{"formula": "Fe₃CoNi₂", "sg": "P3m1, trigonal", "xc": "DFT (PBEsol)", "atomic volume [Å3/atom]": 10.5}
{"formula": "Li₂MnF₆", "sg": "P3̄1c, trigonal", "case": "uniaxial strain ε = +3% along [0001]", "experimental value": "unstrained Li2MnF6 (P-3m1): volume = 10.44 Å³/atom (diffraction)", "xc": "DFT (PBE)", "atomic volume [Å3/atom]": 11.1}
{"formula": "Nb₃AlC₂", "sg": "P6₃/mmc, hexagonal", "xc": "MACE-MPA-0 (machine-learned potential)", "atomic volume [Å3/atom]": 13.7}
{"formula": "PbCdSeTe", "sg": "R3m, rhombohedral", "case": "uniaxial strain ε = +0.8% along [0001]", "xc": "PET-OMat-S (machine-learned potential)", "atomic volume [Å3/atom]": 29.4}
{"formula": "CaSr4", "sg": "R-3m", "xc": "PET-OMAD-S (machine-learned potential)", "atomic volume [Å3/atom]": 49.4}
{"formula": "Hf₃NbO₈", "sg": "Pm3̄m, cubic", "case": "P = 1.5 GPa", "xc": "DFT (PBEsol)", "atomic volume [Å3/atom]": 10.5}
{"formula": "InGa₆As₂Sb₅", "sg": "R3m, rhombohedral", "xc": "SevenNet-l3i5 (machine-learned potential)", "atomic volume [Å3/atom]": 28.7}
{"formula": "Cs₂AgSbBr₆ double perovskite", "sg": "Fm3̄m, cubic", "xc": "DFT (PBEsol)", "atomic volume [Å3/atom]": 34.1}